Formula	Symmetry	Case	Method	Remark	Result	experiment
TiGa2O5	C2/c, #15	+1.6% strain along the [010] axis, no transverse cell relaxation	PBE	-	ΔE vs. the undeformed cell 2.363 meV/atom; uniaxial normal stress (compression negative) 4.869 GPa	-
W4S5Te3	Pm, #6	-	HSE06@PBE	-	calculated min. direct gap 0.986 eV	-
Pt2CoHf2Si4	Imm2, #44	-	MS2	-	volume 16.7 Å³/atom	-
VNb	Cmmm, #65	-	PBE	-	volume 15.9 Å³/atom	-
Al3InPd2	Fmm2, #42	under biaxial strain of -1% in the (100) plane	MACE-MPA-0 (machine-learned potential)	-	ΔE vs. the undeformed cell 2.195 meV/atom; mean in-plane stress σ_∥ (positive = tensile) -2.064 GPa	-
CsKH6HfO6	R3, #146	-	PBEsol	doubtful: it relaxed to a cell whose proportions differ from the given one's by over 8%	formation energy -1.73 eV atom⁻¹	-
Sn3HfS8	R-3m, #166	under biaxial strain of +1.5% in the (0001) plane	r2SCAN	doubtful	harmonic mean of the directional hole effective masses 0.981 m_0	-
CdZn3Te4	P6_3mc, #186	-	PBEsol	-	calculated E_gap 1.05 eV	-
VMo3S4Se4	P3m1, #156	-	rSCAN	-	DOS within ~0.4 eV of E_F 0.076 states/eV per atom; spin polarization ratio near the Fermi energy -30.62 %; maximum atom-resolved spin moment 0.985 μ_B	-
cupric oxide	-	two-dimensional crystal, lattice fixed to that of SnO	LDA	doubtful: it relaxed to a cell whose proportions differ from the given one's by over 8%	work function 6.37 eV	-
Sn3Si3P8	P-6	at 0.5 GPa	PBEsol	-	lattice parameter a 10.12 Å; c-axis length 3.849 Å; crystallographic density D_x 3.346 g/cm³; mean NN distance 2.329 Å; smallest first-neighbour distance of silicon 2.235 Å; maximum distance from Si to its first-shell neighbors 2.302 Å	-
BaAg2TiSe4	I222	-2% biaxial strain in the (010) plane	PBE	-	calculated min. direct gap 0.305 eV	-
cubic CoMnLa2O6	-	-	PET-OMat-S (machine-learned potential)	without LO-TO splitting	highest optical phonon frequency at Γ 787 1/cm	CoMnLa2O6 (P21/c): highest zone-centre phonon 642 cm⁻¹ (polycrystal, 295 K, Raman)
InSc7N8	C2/m, #12	+2.25% [010] uniaxial strain	PBE	-	lattice parameter a 10.12 Å; lattice constant b 4.641 Å; c-axis length 9.041 Å; crystallographic density D_x 4.736 g/cm³; mean NN distance 2.229 Å; smallest first-neighbour distance of scandium 2.189 Å	-
MnCoLuO4	R3m, #160	-	WC	doubtful: it includes the strain energy of another functional's geometry	formation energy -2.14 eV atom⁻¹	-
SnGe2Te3	P-3m1, #164	under biaxial strain of -1% in the (0001) plane	PBE	-	volume 28.6 Å³/atom	-